Simulation summary

- Bi2Sr2S5 (space group P-3m1): vdW-DF-cx calculated bandgap 0.99 eV
- cubic spinel In5AgS8 (space group F-43m): HSE06 hybrid DFT calculated bandgap 1.00 eV [experimental value: In5AgS8 (alloy, Fd-3m): band gap = 1.84 eV (ellipsometry)]
- TiAu3Te4 (space group P2/m): r2SCAN+rVV10 calculated bandgap 0.00 eV
- GaZn2CuTe4 (space group I-42m): HSE06 hybrid DFT calculated bandgap 1.77 eV
- InGeSe (space group R-3m): HSE06 hybrid DFT calculated bandgap 0.69 eV
- Sb4O5Cl2 (space group P21/c): DD-r2SCANH with spin-orbit coupling calculated bandgap 4.10 eV [experimental value: band gap = 3.4 eV (powder, UV-vis absorption edge)]
- CdZnGe2P4 (space group I-4): r2SCANh calculated bandgap 1.88 eV
- K3VO4 (space group I-42m): HSE06 hybrid DFT calculated bandgap 5.46 eV
- Nb2Mg4O9 (space group P-3c1): QSGW calculated bandgap 7.25 eV
- ZrNa2Se3 (space group C2/m): DD-RSH-CAM with spin-orbit coupling calculated bandgap 2.40 eV
- wallisite (CuPbTlAs2S5): HSE06 hybrid DFT calculated bandgap 1.99 eV
- Cu2GeTe2S (space group Cmc21): r2SCAN meta-GGA calculated bandgap 0.00 eV